First-principles data

Calculations on Y16Co4Al48C in Imm2 (no spin) with DFT-r2SCAN yield a volumetric mass density of 3.90 g/cm3, a cohesive energy of 4.30 eV/atom and a DOS(EF) of 0.253 per eV per atom.
With DFT-r2SCAN, we obtain for In2SnO5 in Pnma a computed VBM–CBM gap of 1.60 eV.
Calculations on CuGe12Si16P3 in P1 with DFT-HSE06 yield a computed smallest direct band-gap energy Eg,dir of 0.80 eV.
With DFT-r2SCAN, we obtain for the delta-Cr (321) surface (nonmagnetic calculation) a specific surface energy of 3.88 J/m2. Measurements on Cr (Im-3m) find a mean surface energy of 2.3 J/m² (at the melting point).
Calculations on TiWTc2 in Fm-3m with DFT-r2SCAN yield a shear modulus G of 139 GPa and a Young's modulus E of 357 GPa.
Calculations on the (10-1) surface of Sc3Sb2Se in C2/m with DFT-r2SCAN yield a ΔE_ads of undissociated H2 at the r²SCAN level of -0.20 eV.
Calculations on Cr_i in Sc3Ga5O12 in Ia-3d with the study of a defect (r²SCAN, against HSE06's band edges) yield a ΔEf of the defect at midgap under optimal growth conditions for its formation of 1.59 eV and a formation energy of the interstitial with the Fermi level at midgap, referenced to the pure element of 0.49 eV.
With the study of a defect (r²SCAN, against HSE06's band edges), we obtain for Tl_Bi in Bi12SnO20 in I23 a ΔEf of the defect at midgap under optimal growth conditions for its formation of 1.12 eV.
With DFT-r2SCAN, we obtain for Sc9Mg3O2 in P-3m1 a volumetric mass density of 3.05 g/cm3, an energy relative to competing phases of 36 meV atom⁻¹, a cohesive energy of 4.27 eV/atom and a DOS(EF) of 0.84 per eV per atom.
Calculations on ScCuAl in Amm2 with DFT-r2SCAN yield a mean formation energy of a set of vacancies of 1.50 eV.
With DFT-r2SCAN, we obtain for LiCu2O2 in Pnma a formation enthalpy of -1.10 eV/atom. When it is measured, the formation enthalpy is -1.152 eV/atom (powder, 298 K, HCl solution calorimetry at room temperature).
Calculations on ZnMoO4 in P-1 with DFT-r2SCAN yield a shear modulus G of 28 GPa and a Young's modulus E of 73 GPa.
Calculations on Ca2BeN2 in I4/mmm with a fit to the RPA's screening (on r²SCAN's bands) yield a reciprocal screening length of 1.32 Å⁻¹.
Calculations on Si_i in CoNi7Si8 in P-1 with DFT-r2SCAN (remark: with one Ni atom pushed out of its site) yield a relaxation volume Ω_rel of an interstitial silicon atom of 18.3 Å³.
With the study of doping limits (r²SCAN+rVV10, against HSE06's band edges), we obtain for HgCdSeS in R3m a CBM energy minus n-type Fermi-level pinning energy of -0.60 eV, a p-type doping limit above the VBM of -0.29 eV and a min(n-type doping limit below CBM, p-type doping limit above VBM) of -0.60 eV.
Calculations on Gd6MnPo2 in P-62m with DFT-HSE06 yield a computed VBM–CBM gap of 0.00 eV.
With DFT-r2SCAN, we obtain for Rh3Pb2S2 in R-3m a mean atomic volume of 19.0 Å³/atom.
With DFT-r2SCAN, we obtain for the (112) surface of GaAlSb2 in P-4m2 an ionisation energy of 4.89 eV.
Calculations on YRhSi in Pnma with DFT-r2SCAN yield a volumetric mass density of 6.77 g/cm3, an energy relative to competing phases of -8 meV atom⁻¹, a cohesive energy of 5.85 eV/atom and a DOS(EF) of 0.42 per eV per atom.
With r²SCAN, from the Fermi surface, we obtain for B27 TiSi a mean intraband plasma frequency of 2.47 eV.
With DFT-r2SCAN, we obtain for CaTi2SnO6 in Pmc21 a mean atomic volume of 11.9 Å³/atom.
Calculations on Ho2Se3 in Fddd with r²SCAN+rVV10 yield a bulk modulus B0 of 49 GPa.
With r²SCAN+rVV10, we obtain for CdSnAsP in I212121 a volumetric mass density of 5.27 g/cm3, an energy relative to competing phases of 4 meV atom⁻¹ and a cohesive energy of 3.02 eV/atom.
With DFT-HSE06, we obtain for BiAuS2 in P21/m a computed VBM–CBM gap of 1.65 eV.